Computed values

β-MgMoO4 by HSEsol → calculated bandgap energy 5.37 eV [expt.: optical gap = 4.97 eV (the energy at which the edge's Urbach tails converge, from 100 to 500 K, by optical absorption, on a single crystal)]
CoF2 [P42/mnm] by MS2 → compression modulus 107 GPa [expt.: bulk modulus = 104 GPa (at room temperature, by x-ray diffraction under pressure)]
CsTe3TmZn [Cmcm] by r2SCAN, corrected for spin-orbit coupling (remark: 4f levels left out) → calculated bandgap energy 1.54 eV
InSb by DFT-LDA → G (polycrystalline average) 22.3 GPa, Young's modulus of a randomly oriented polycrystal 57.7 GPa, orientation-averaged Poisson's ratio 0.293, second-order elastic constant C11 66.0 GPa, second-order elastic constant C12 36.7 GPa, second-order elastic constant C13 36.7 GPa [expt.: shear modulus = 24.2 GPa (zincblende, isotropic polycrystal average), Young's modulus = 61.9 GPa (zincblende, isotropic polycrystal average), Poisson's ratio = 0.298 (isotropic average of measured elastic constants), C11 = 66.69 GPa (300 K, ultrasound), C12 = 36.7 GPa (ZnS type, single crystal, adiabatic)]
hcp Cd [P63/mmc] by revPBE, Reuss's bound, as under hydrostatic pressure → compression modulus 31 GPa [expt.: bulk modulus = 46 GPa]
rock-salt TaC [Fm-3m] by revPBE+D3 → cell length a 4.431 Å [expt.: a = 4.454 Å (NaCl type, powder, 300 K, X-ray diffraction)]
melilite-type Ca2O7Si2Zn by DFT-LDA → optical dielectric constant 3.12
CrK2O4 [Pnma] by AM05 → mean atomic volume 17.3 Å^3/atom [expt.: volume = 16.84 Å³/atom (diffraction)]
AgAlTe2 [I-42d] by HSE06+D3 → calculated bandgap energy 2.31 eV [expt.: band gap = 2.3 eV]
rhombohedral Sb2Te3 [R-3m] by rev-vdW-DF2 → calculated bandgap energy 0.00 eV [expt.: band gap = 0.3 eV (rhombohedral)]
orthorhombic CaCl2 [Pnnm] by HSE06 hybrid DFT → formation energy from the elements -2.58 eV/atom [expt.: formation enthalpy = -795 kJ/mol (298.15 K)]
Y-CsI3Sn, at the r2SCAN+rVV10 geometry by HSE06 with spin-orbit coupling → calculated direct band gap 2.57 eV